First-principles data

1. ClO$_2$F (#9): r2SCAN+rVV10 cell volume per atom 15 Å^3/atom
2. NiGa2 (Fm-3m): r2SCAN meta-GGA cell volume per atom 15 Å^3/atom
3. CsLiPt (#129): r2SCAN meta-GGA cell volume per atom 27 Å^3/atom
4. FeAsO$_3$ (#148): r2SCAN+rVV10 cell volume per atom 13 Å^3/atom
5. K2CuVS4 (Fddd): r2SCAN meta-GGA cell volume per atom 25 Å^3/atom
6. Li$_2$Mg$_5$Ni$_3$O$_{10}$ (#2): r2SCAN meta-GGA cell volume per atom 9 Å^3/atom
7. Na$_5$BaBi$_2$ (#141): r2SCAN meta-GGA cell volume per atom 31 Å^3/atom
8. Mo$_2$Tc$_3$N$_3$ (#187): r2SCAN meta-GGA cell volume per atom 11 Å^3/atom
9. Li$_2$CuP (#194): HSE06 hybrid DFT cell volume per atom 14 Å^3/atom [experimental value: volume = 13.67 Å³/atom (150 K, diffraction)]
10. CdSb$_2$O$_6$ (#162): DFT (PBE) cell volume per atom 13 Å^3/atom
11. KIr$_2$Si$_2$ (#139): r2SCAN meta-GGA cell volume per atom 19 Å^3/atom
12. Bi$_2$Se$_3$ (#167), spin-unpolarized: r2SCAN+rVV10 cell volume per atom 31 Å^3/atom [experimental value: Bi2Se3 (R-3m): volume = 28.38 Å³/atom (diffraction)]